{"formula": "monoclinic SnAg2SrS2Se2", "sg": "C2", "xc": "r²SCAN", "mean atomic volume [Å3/atom]": 25.6}
{"formula": "MgMnAu2", "sg": "P4/mmm", "case": "Re substituting for Mn, 1 in 8", "xc": "GAM", "remark": "doubtful", "mean density of states in a window of roughly ±0.4 eV centred on EF [states/eV per atom]": 0.451, "spin polarization near the Fermi level [%]": -15.64, "net μ_spin per cell [Bohr magnetons]": 29.02, "highest spin magnetic moment among all atomic sites [Bohr magnetons]": 4.107}
{"formula": "Sr2Mg4Sn3Bi", "sg": "P-4m2", "xc": "TASK", "mean density of states in a window of roughly ±0.4 eV centred on EF [states/eV per atom]": 0.107}
{"formula": "tetragonal VGeO4", "sg": "I4_1md", "xc": "PET-OMat-S (machine-learned potential)", "mean atomic volume [Å3/atom]": 10.0}
{"formula": "orthorhombic BiZnCu", "sg": "Cmcm", "case": "2D sheet, 1 layer", "xc": "DFT-LDA", "remark": "doubtful: it includes the strain energy of another functional's geometry", "formation energy from the elements [eV atom⁻¹]": 0.07}
{"formula": "In2AuCoSb2", "sg": "R-3m", "case": "(11-20) surface, 6.7 Å film", "xc": "r²SCAN", "work function φ [eV]": 4.50}
{"formula": "WMoVSe6", "sg": "Cm", "xc": "HSE06+D3(BJ)", "remark": "doubtful: it includes the strain energy of another functional's geometry", "formation energy from the elements [eV atom⁻¹]": -0.71}
{"formula": "HfTi2VSi8", "sg": "P1", "case": "neutral Ti vacancy (site 2 of 2), 36-atom cell", "xc": "HISS", "mean density of states in a window of roughly ±0.4 eV centred on EF [states/eV per atom]": 0.219}
{"formula": "hexagonal CoScGe", "sg": "P-62m", "case": "(10-10) facet, 16.5 Å film", "xc": "GGA-PBEsol", "mean nearest-neighbour (NN) spacing [Å]": 2.500, "separation of the film's two opposite outermost atomic planes [Å]": 15.40, "smallest interatomic separation [Å]": 2.345}
{"formula": "orthorhombic NiUO4", "sg": "Imma", "xc": "GGA-PBEsol", "lattice parameter a [Å]": 6.487, "unit-cell parameter b [Å]": 6.724, "c [Å]": 6.318}
{"formula": "monoclinic YLaS3", "sg": "P2_1/m", "case": "(110) facet, 10.6 Å film", "xc": "WC", "remark": "doubtful: it includes the strain energy of another functional's geometry", "surface energy per unit area [J/m2]": 0.75}
{"formula": "Ba2Pt4InSn", "sg": "P-3m1", "case": "(10-10) surface, 12.0 Å film", "xc": "HSE12", "remark": "doubtful: it includes the strain energy of another functional's geometry", "surface energy per unit area [J/m2]": 1.15}
{"formula": "trigonal InSiO3", "sg": "P-31m", "case": "(11-20) facet, 7.1 Å film", "xc": "SevenNet-l3i5 (machine-learned potential)", "surface energy per unit area [J/m2]": 0.87}
{"formula": "Ga2NAs", "sg": "Pm", "case": "neutral Ga vacancy (site 3 of 6), 24-atom cell", "xc": "r²SCAN", "maximum displacement of a host atom from its unrelaxed position [Å]": 0.389}
{"formula": "monoclinic Ru2V5", "sg": "C2/m", "case": "(001) facet, 13.1 Å film", "xc": "BLYP", "mean density of states in a window of roughly ±0.2 eV centred on EF [states/eV per atom]": 0.914}
{"formula": "rock-salt GaN", "sg": "Fm-3m", "xc": "GW (G₀W₀@r2SCAN)", "computed smallest direct gap [eV]": 4.016, "experiment": "GaN (P63mc): band gap 3.34 eV"}
{"formula": "tetragonal AgPt2Se4", "sg": "I4_1/amd", "xc": "GGA-PBEsol", "mean density of states in a window of roughly ±0.4 eV centred on EF [states/eV per atom]": 0.443}
{"formula": "ilmenite CdSnO3", "sg": "R-3", "xc": "revTPSS", "computed width of the largest electronic gap close to EF [eV]": 1.230, "computed energy of the lowest unoccupied state relative to the highest occupied state [eV]": 1.230, "experiment": "band gap 3.07 eV (ilmenite)"}
{"formula": "triclinic YPSe4", "sg": "P-1", "case": "2D sheet, 2 layers", "xc": "HISS", "computed band gap Eg [eV]": 2.50}
{"formula": "monoclinic Ni2Fe2ZrHf7As4", "sg": "Cm", "xc": "PET-OMat-S (machine-learned potential)", "mean atomic volume [Å3/atom]": 17.4}
{"formula": "trigonal SrH2S2", "sg": "P-3m1", "xc": "BEEF-vdW", "CBM effective mass [mₑ]": 0.40}
{"formula": "Sc6PtSn2", "sg": "P31m", "case": "Ga substituting for Sn, 1 in 12", "xc": "r²SCAN", "mean density of states in a window of roughly ±0.4 eV centred on EF [states/eV per atom]": 1.121}
{"formula": "La5AgIn4", "sg": "P4/mmm", "xc": "r²SCAN", "lattice parameter a [Å]": 3.779, "c [Å]": 21.20, "D_calc [g cm⁻³]": 6.922, "mean nearest-neighbour (NN) spacing [Å]": 3.393, "smallest interatomic separation [Å]": 3.320}
{"formula": "tetragonal Ti2Ge", "sg": "I4/mcm", "xc": "PBEsol+DMFT", "largest long-lived d-shell local moment in the paramagnetic state [Bohr magnetons]": 0.111, "largest instantaneous d-electron local moment [Bohr magnetons]": 1.650, "m*/m_band": 1.184}
{"formula": "monoclinic Ba2SiO2S2", "sg": "P2_1/m", "case": "(010) facet, 9.1 Å film", "xc": "GGA-PBEsol", "ionization potential [eV]": 5.60}
{"formula": "tetragonal SnZrMg", "sg": "P4/nmm", "case": "(001) facet, 7.8 Å film", "xc": "HSE", "computed band gap Eg [eV]": 0.00}
{"formula": "orthorhombic InAgTe2", "sg": "Pna2_1", "case": "(010) facet, 4.5 Å film", "xc": "r²SCAN", "ionization potential [eV]": 5.65}
{"formula": "Rb4Sn2Te9I", "sg": "Cm", "case": "middle pair", "xc": "HSE", "remark": "doubtful: it includes the strain energy of another functional's geometry", "defect pairing energy (negative when pairing is favourable) [eV]": -0.563}
{"formula": "hexagonal Ga12AuCu11Mn12", "sg": "P-62m", "xc": "HSE", "mean density of states in a window of roughly ±0.4 eV centred on EF [states/eV per atom]": 0.320, "spin polarization near the Fermi level [%]": -51.15, "highest spin magnetic moment among all atomic sites [Bohr magnetons]": 4.040}
{"formula": "Cu4Zn3Al2", "sg": "P-3m1", "xc": "GGA-PBEsol", "mean atomic volume [Å3/atom]": 12.7}
{"formula": "Zn3Au3Ca", "case": "(0001)-cut slab, about 10 Å thick (on the ordered crystal's own axes), with La for the outermost Ca", "xc": "GGA-PBEsol", "work function φ [eV]": 3.32}
{"formula": "MgCu2SiSe4", "sg": "Pmn2_1, no. 31", "case": "boron substitutional on copper, site fraction 1/8", "xc": "r²SCAN", "lattice parameter a [Å]": 7.836, "unit-cell parameter b [Å]": 6.998, "c [Å]": 6.287, "mean dopant–neighbour distance over the 4 closest atoms [Å]": 2.099, "relative change in mean atomic volume [%]": -2.170}